First-principles data

As measured, unstrained InGaO3 (β-Ga2O3 type, C2/m) has a band gap of 3.3 eV (approximate). We ran HSE06@PBE on monoclinic InGaO3 (C2/m) (+1.5% biaxial strain in the (010) plane) and found that its calculated smallest direct gap is 3.329 eV. When unstrained BaZr0.5Sn0.5O3 (alloy, Pm-3m) is measured, the band gap is 4.2 eV (UV-vis diffuse reflectance at room temperature). We ran HSE06@PBE on SnZrBa₂O₆ (C2/m) (on the lattice of Pb2ZrSnO6) and found that its calculated smallest direct gap is 5.617 eV. We ran PBE0@PBE on ordered Cs₀.₅Na₀.₅Cl (Cmcm) and found that its calculated smallest direct gap is 6.914 eV. When ZnCdMgO₃ (P3m1) (+1% biaxial strain in the (0001) plane) is calculated with DFT-PBEsol (remark: doubtful: the gap is so narrow that the bands may be crossed or inverted), the calculated smallest direct gap is 0.111 eV. We ran DFT-PBEsol on Cd2MgTe3 (I-4m2) and found that its calculated smallest direct gap is 1.154 eV. When AlScIn₂N₄ (Cm) is calculated with vdW-DF2, the calculated smallest direct gap is 1.522 eV. We ran HSE06+D3(BJ) on Zn₂CdMgS₄ (P3m1) (+0.75% biaxial strain in the (0001) plane) and found that its calculated smallest direct gap is 2.798 eV. Experiment gives unstrained ZrBaO3 (cubic perovskite, Pm-3m) a smallest direct gap of 5.3 eV (Γ-Γ). When cubic ZrBaO₃ (Pm3̄m) (+1% uniaxial strain along [111]) is calculated with GW (G0W0@PBE), the calculated smallest direct gap is 4.702 eV. When huntite-type Sc₃LaB₄O₁₂ is calculated with DFT-HSE06, the calculated smallest direct gap is 6.607 eV. When Na2Be2AsSb (P-6m2) is calculated with LDA (VWN), the calculated smallest direct gap is 0.877 eV. Measurements on unstrained SrTiO3 (cubic perovskite, Pm-3m) find a smallest direct gap of 3.75 eV. When cubic SrTiO3 (Pm-3m) (+2% biaxial strain in the (110) plane) is calculated with PBE0, the calculated smallest direct gap is 4.143 eV. When cristobalite-type AlPO₄ (I4̄) is calculated with HSEsol, the calculated smallest direct gap is 7.448 eV. When ordered WS₁.₅Te₀.₅ (Pmc2₁) is calculated with HSE06@PBE, the calculated smallest direct gap is 1.714 eV. When NaNbSeS (P-6m2) (-0.75% uniaxial strain along [0001]) is calculated with DFT (LDA), the calculated smallest direct gap is 0.877 eV. When a 2D sheet of ordered InCl₀.₅Br₀.₅ (+3% biaxial strain in its plane) is calculated with GLLB-SC, the calculated smallest direct gap is 4.239 eV. We ran revPBE on 2H-InCuO₂ (+3.6% biaxial strain in the (0001) plane) and found that its calculated smallest direct gap is 0.526 eV. When ordered Sc₀.₅In₀.₅N (R3̄m) is calculated with DFT-PBE, the calculated smallest direct gap is 2.325 eV. When TiSiO₄ (P6̄m2) (+0.5% uniaxial strain along [11-20]) is calculated with B3LYP, the calculated smallest direct gap is 5.716 eV. When Zr₃Si₃N₈ (R3) (+2.4% biaxial strain in the (0001) plane, other dimensions held) is calculated with DFT-PBEsol, the calculated smallest direct gap is 2.365 eV. When AlB₃P₄ (P6̄m2) is calculated with SCAN (remark: doubtful: the gap is so narrow that the bands may be crossed or inverted), the calculated smallest direct gap is 0.160 eV. When a 2D sheet of InBiSe₃ is calculated with PBE+D3(BJ), the calculated smallest direct gap is 1.495 eV. When Ga₃Fe (P4₂/mnm) (+2% biaxial strain in the (001) plane, other dimensions held) is calculated with RPBE, the calculated smallest direct gap is 0.747 eV. When Al₃PAs₂ (I4̄m2) is calculated with HSE06@PBE, the calculated smallest direct gap is 2.521 eV. When PbWO5 (Pmm2) (at 8 GPa) is calculated with DFT-PBEsol, the calculated smallest direct gap is 0.964 eV.